Simulation summary

| crystal | symmetry | system | theory | remark | result | measured |
|---|---|---|---|---|---|---|
| tetragonal Fe$_{7}$Co$_{5}$Ni$_{2}$ | P4/mmm, no. 123 | Pt incorporated on the Fe sublattice (site 4 of 4), x_Pt = 7.14% | LDA | - | density of electronic states g(E) within roughly 0.4 eV on either side of the Fermi level 1.144 states/eV per atom; spin polarization P close to the Fermi level -68.38 %; net μ$_{spin}$ per cell 55.42 μB; maximum spin magnetic moment on a single atom 2.908 μB | - |
| triclinic Ga$_{8}$P$_{7}$As | P1, no. 1 | neutral vacant Ga site (site 5 of 8), 32-site supercell | LDA | doubtful | net μ$_{spin}$ per cell 0.001 μB; maximum spin magnetic moment on a single atom 0.000 μB | - |
| orthorhombic Al$_{2}$NP | Pmc2$_{1}$, no. 26 | (110) surface plane, thickness t = 15.1 Å | PBEsol | - | E$_{surf}$ 0.9 J m-2 | - |
| hexagonal gallium(II) telluride | - | P incorporated on the Te sublattice, substituted fraction x = 1/16 | PBEsol+D3(BJ) | doubtful: it includes the strain energy of another functional's geometry | substitution energy E$_{sub}$ 0.6 eV | - |
| rhombohedral Sc$_{4}$IrCu$_{2}$In | R$\bar{3}$m, no. 166 | - | PET-OMat-S (machine-learned potential) | without LO-TO splitting | highest Γ-point phonon frequency 241 cm^-1 | - |
| tetragonal Hf$_{2}$Pt$_{9}$Bi | P4/mmm, no. 123 | neutral vacant Hf site, 24-site supercell | r²SCAN+SOC | - | density of electronic states g(E) within roughly 0.4 eV on either side of the Fermi level 0.518 states/eV per atom | - |
| orthorhombic In$_{2}$Ga$_{2}$PSb$_{3}$ | Pmm2, no. 25 | Si incorporated on the Sb sublattice (site 3 of 3), substituted fraction x = 1/12 | r2SCAN | - | theoretical HOMO-LUMO gap 0.000 eV | - |
| MnCdAl4O8 | F-43m | - | r2SCAN | - | CBM effective mass 0.35 m_0 | - |
| orthorhombic Nb$_{2}$Al$_{3}$Pt$_{3}$ | Pmmn, no. 59 | - | HSE06 | - | bulk modulus K 187 GPa | - |
| LaB2C | R-3m | neutral C-on-B antisite, 48-atom cell, from the pure elements | r²SCAN+SOC | doubtful: it includes the strain energy of another functional's geometry | formation energy E$_{f}$ 0.7 eV | - |
| ziesite (copper(II) pyrovanadate) | - | - | PBEsol | not the ground state | atomic volume 13 Å³/atom | volume = 13.30 Å³/atom (diffraction) |
| monoclinic Hf$_{3}$Co$_{2}$Ni$_{4}$Si$_{6}$ | C2/m, no. 12 | Zn incorporated on the Ni sublattice (site 1 of 2), substituted fraction x = 1/12 | r2SCAN | - | density of electronic states g(E) within roughly 0.4 eV on either side of the Fermi level 0.404 states/eV per atom; spin polarization P close to the Fermi level -11.77 %; net μ$_{spin}$ per cell 8.552 μB; maximum spin magnetic moment on a single atom 1.011 μB | - |